DFT results

With PBE, we obtain for Hf2O6Zr (Immm) a volume of 11.0 Å³/atom.

With PBE+U, we obtain for CrFO3Te (P21/c) a lattice parameter along the a axis of 5.083 angstrom, a unit-cell parameter b of 5.207 angstrom, a unit-cell edge length c of 12.82 angstrom and a β (conventional cell) of 106.0 °. Experiment gives CrFO3Te (P21/c) a = 5.028, b = 5.073 Å (powder X-ray diffraction, on the paper's own axes).

With LDA, we obtain for gamma-tin nitride (P = 3 GPa) a volume of 12.5 Å³/atom.

Calculations on ordered GeS0.25Se0.75 (Pm) (P = 3 GPa) with LDA (remark: doubtful) yield a directionally averaged hole effective mass (harmonic mean) of 0.407 m₀.

With PBEsol, we obtain for tantalum nitride (P-6m2) (lattice fixed to that of WN) a bulk modulus K of 454 GPa. In the lab, TaN (P-6m2) shows a bulk modulus of 369 GPa (powder, synchrotron XRD in a diamond anvil cell to 41 GPa).

With PBE, we obtain for CaB2SnO6 (R-3) an E_f of -2.39 eV per atom.

Calculations on C2VZr (R-3m) (-1.2% strain applied along the [11-20] axis) with r2SCAN yield a DOS within ~0.2 eV of EF of 0.432 states/eV per atom and a ⟨vF⟩ of 4.172 10⁵ m/s.

With PBE0@PBE, we obtain for ordered Ga0.25Al0.75N (P3m1) (under biaxial strain of +3% in the (0001) plane) a computed direct band gap of 4.900 eV. In the lab, Ga0.25Al0.75N (alloy, wurtzite, P63mc) shows a band gap of 5.25 eV (film, 300 K, deep-UV photoluminescence).

With PBEsol, we obtain for Ag5NiSn2 (Pmm2) (+2% strain along [100], no Poisson relaxation) a DOS within ~0.2 eV of EF of 0.353 states/eV per atom.

Calculations on Sr2RuTaO6 (P4/mmm) (+1.6% biaxial strain in the (001) plane, other dimensions held) with SevenNet-0 (machine-learned potential) yield an energy difference ΔE with respect to the unstrained lattice of 7.750 meV atom⁻¹ and a mean in-plane normal stress in the tension-positive convention of 5.724 GPa.

With PBE, we obtain for Pt3Sn2Zn3 (Pmm2) (under biaxial strain of +2% in the (010) plane) (remark: doubtful) an energy difference ΔE with respect to the unstrained lattice of 6.103 meV atom⁻¹.

With MACE-MPA-0 (machine-learned potential), we obtain for ordered Ta0.5Nb0.5As0.5P0.5 (Imm2) (under biaxial strain of +0.75% in the (001) plane) a volume of 16.6 Å³/atom.

Calculations on tungstenite (tungsten disulfide) (P63/mmc) (-2.25% strain along [11-20], no Poisson relaxation) with SevenNet-l3i5+D3(BJ) (machine-learned potential) (remark: without LO-TO splitting) yield a maximum zone-center phonon frequency (no LO-TO splitting) of 447 cm⁻¹. Measurements on unstrained WS2 (P63/mmc) find a highest zone-centre phonon of 438.3 cm⁻¹ (powder, 300 K, infrared reflectance).

Calculations on AgNi2Sn (Fm-3m) (lattice fixed to that of Ni2PdSn) with LDA yield a computed bandgap energy of 0.00 eV.

Calculations on AsNa6O8P (P23) (P = 2.5 GPa) with r2SCAN yield a lattice parameter along the a axis of 5.876 angstrom, a density of 3.043 g/cm³, a mean NN distance of 1.860 angstrom, a smallest first-neighbour distance of arsenic of 1.697 angstrom, a distance from As to its farthest first-shell neighbor of 1.697 angstrom and a relative volume change of -3.998 %.

Calculations on NaCl-type strontium telluride (+1% strain applied along the [111] axis) with PBEsol yield an energy difference ΔE with respect to the unstrained lattice of 0.320 meV atom⁻¹ and a uniaxial stress (tension positive) of 0.395 GPa.

Calculations on Nb2O8Pb3 (C2) with mBJ yield an average electron effective mass of 1.48 m₀.

Calculations on ordered Hf0.5Ti0.5O2 (I41/amd) with PBEsol yield a lattice parameter along the a axis of 6.737 angstrom, a unit-cell edge length c of 6.330 angstrom, a density of 6.714 g/cm³ and a mean NN distance of 1.845 angstrom. Measurements on Hf0.5Ti0.5O2 (Pbcn) find a density of 7.21 g/cm³.

With PBEsol, we obtain for Ag2Si2Sr (I4/mmm) a DOS within ~0.2 eV of EF of 0.292 states/eV per atom.

Calculations on GePt2 (P63/mmc) (lattice fixed to that of Ni2Ge) with PBE yield a DOS within ~0.2 eV of EF of 0.432 states/eV per atom.

Calculations on HfNbO8Ta2 (Imm2) (under biaxial strain of +0.8% in the (100) plane) with r2SCAN yield a DOS within ~0.4 eV of EF of 0.287 states/eV per atom, an energy difference ΔE with respect to the unstrained lattice of 2.438 meV atom⁻¹ and a mean in-plane normal stress in the tension-positive convention of 4.142 GPa.

Calculations on platinum disulfide (Pnnm) with PBE (remark: doubtful: it includes the strain energy of another functional's geometry) yield an E_f of -0.13 eV per atom. Measurements on PtS2 (P-3m1) find a formation enthalpy of -108.8 kJ/mol.

With PBEsol, we obtain for ordered W0.6Mo0.4 (I4/mmm) a lattice parameter along the a axis of 3.145 angstrom, a unit-cell edge length c of 15.74 angstrom, a density of 15.86 g/cm³ and a mean NN distance of 2.722 angstrom.

Calculations on Cu2InAlO4 (P-3m1) with r2SCAN yield a volume of 11.8 Å³/atom.